Calculated properties

| formula | symmetry | case | theory | remark | top optical phonon [cm⁻¹] | measured |
|---|---|---|---|---|---|---|
| MnGaGe | P4/nmm | applied [110]–[001] shear of +2.25% | DFT-PBEsol | without LO-TO splitting | 278 | - |
| K2BeGeTe4 | I-4 | under biaxial strain of +3% in the (001) plane | DFT-PBEsol | without LO-TO splitting | 438 | - |
| SrGa2B2O7 | R32 | - | DFT-PBEsol | without LO-TO splitting | 1249 | - |
| GaAlBAs3 | P3m1 | - | WC | without LO-TO splitting | 625 | - |
| SnSi3 | P-4m2 | at 1 GPa | PBEsol+SOC | without LO-TO splitting | 461 | - |
| Ta4Rh | I4/m | - | DFT-PBEsol | without LO-TO splitting | 192 | - |
| Ra2SrBr6 | P-62m | keeping the Ba2SrBr6 lattice | DFT-PBEsol | without LO-TO splitting | 153 | - |
| ordered CdS0.2Te0.8 | R3m | -0.8% uniaxial deformation along [1-100] | DFT-PBEsol | without LO-TO splitting | 266 | - |
| antifluorite Mg2C | - | - | DFT (LDA) | without LO-TO splitting | 421 | - |
| ReCoGe | P63/mmc | - | HISS | doubtful: the result may have an error that comes from the set-up or the analysis; without LO-TO splitting | 282 | - |
| Li5CdCu4 | Cmmm | - | hybrid DFT (HSE06) | without LO-TO splitting | 420 | - |
| LaTi2Ni | P4/mmm | - | DFT-PBEsol | without LO-TO splitting | 229 | - |
| ordered Sn0.2Ge0.6Si0.2 | Imm2 | - | DFT-PBEsol | without LO-TO splitting | 432 | - |
| wurtz-stannite Cu2ZnSiS4 | - | +0.75% uniaxial deformation along [001] | DFT (r2SCAN) | without LO-TO splitting | 515 | - |
| K5AuO2S | P4/mmm | - | DFT-PBEsol | without LO-TO splitting | 612 | - |
| ilmenite CdSnO3 | - | uniaxial ε_[11-20] = +1.5%, ε_⊥ = 0 | DFT (r2SCAN) | without LO-TO splitting | 610 | - |
| CaAg3Al2 | Cmmm | - | DFT-PBEsol | without LO-TO splitting | 387 | - |
| Pd3PtSn4 | Pm | - | DFT (r2SCAN) | without LO-TO splitting | 188 | - |
| K2SrSnTe4 | I-42m | - | DFT (r2SCAN) | without LO-TO splitting | 179 | - |
| CrTiSi3C5 | P3m1 | under biaxial strain of +1% in the (0001) plane | DFT (r2SCAN) | without LO-TO splitting | 821 | - |
| AgBSe2 | Cc | P = 4 GPa | DFT-PBEsol | without LO-TO splitting | 808 | - |
| Al3B3As4Sb2 | P3m1 | biaxially strained by +1.5% in the (0001) plane, cell otherwise fixed | DFT-PBEsol | without LO-TO splitting | 594 | - |
| ordered Zr0.5Ti1.5Ta | P4/mmm | - | SevenNet-0 (machine-learned potential) | doubtful: it relaxed to a cell whose proportions differ from the given one's by over 8%; without LO-TO splitting | 151 | - |
| Sr2Hf3S8 | C2/m | at 2 GPa | DFT-PBEsol | without LO-TO splitting | 364 | - |
| TlHgRhI6 | P312 | - | hybrid DFT (HSE06) | without LO-TO splitting | 206 | - |
| Cs3KRb2Au3Cl3 | Cm | - | DFT-PBEsol | without LO-TO splitting | 118 | - |
| Cd2SiO4 | I-42m | - | r2SCAN+D3(BJ)-ATM | without LO-TO splitting | 911 | - |
| GaAs | - | +3.6% uniaxial deformation along [111] | Tersoff (force field) | without LO-TO splitting | 342 | unstrained GaAs (F-43m): highest zone-centre phonon 267.5 cm⁻¹ (zone-centre TO phonon) |
| RbTlPb2Cl6 | R3 | - | hybrid DFT (HSE06) | without LO-TO splitting | 234 | - |
| BaCaAg2As2 | P-3m1 | +2% biaxial strain in the (11-20) plane | BEEF-vdW | doubtful: differences from other cells or methods may come from unequal k-meshes, smearings or other settings; without LO-TO splitting | 174 | - |
| ordered TiS0.25Te1.75 | P3m1 | keeping the Mo4STe7 lattice | r2SCAN+rVV10 | without LO-TO splitting | 375 | - |
| CuNiO2 | C2/m | +0.5% biaxial strain in the (001) plane | PET-OMat-S (machine-learned potential) | without LO-TO splitting | 534 | - |